{"formula": "orthorhombic TiSiC2", "sg": "#46", "xc": "PET-OMAD-S (machine-learned potential)", "cell volume per atom [Å3/atom]": 12}
{"formula": "rhombohedral CuAl", "sg": "#166", "xc": "PBE", "cell volume per atom [Å3/atom]": 14, "expt.": "CuAl (C2/m): volume = 14.03 Å³/atom (diffraction)"}
{"formula": "hexagonal PrLaCl6", "sg": "#174", "case": "(0001) in-plane biaxial strain of +2.4%", "xc": "PBEsol", "magnetic moment [μ_B/atom]": 0.2}
{"formula": "Li2Zn2AlSb", "sg": "R3m", "xc": "MACE-MPA-0 (machine-learned potential)", "cell volume per atom [Å3/atom]": 19}
{"formula": "trigonal MoZr2CN2", "sg": "#156", "xc": "LAK", "remark": "doubtful: it includes the strain energy of another functional's geometry", "E_f [eV/atom]": -1.1}
{"formula": "orthorhombic Ni3Nb", "sg": "#59", "case": "(001) in-plane biaxial strain of +1.5%", "xc": "RPBE", "DOS within ~0.2 eV of E_F [states/eV per atom]": 0.669}
{"formula": "orthorhombic ReMo3S8", "sg": "#25", "case": "(010) in-plane biaxial strain of -1.5%", "xc": "PBE+D3(BJ)", "largest Mo–ligand distance in the first coordination shell [angstrom]": 2.428, "out-of-plane strain normal to (010) [%]": 0.671}
{"formula": "SiO2", "sg": "P6222", "xc": "PBEsol", "unit-cell parameter a [angstrom]": 5.086, "unit-cell edge length c [angstrom]": 5.566, "mass density [g/cc]": 2.400, "average nearest-neighbour interatomic distance [angstrom]": 1.617, "minimum first-shell distance around O [angstrom]": 1.617, "largest O–ligand distance in the first coordination shell [angstrom]": 1.617, "expt.": "a = 5, c = 5.46 Å (β-quartz), density = 2.52 g/cm³ (α-quartz (high-temperature form))"}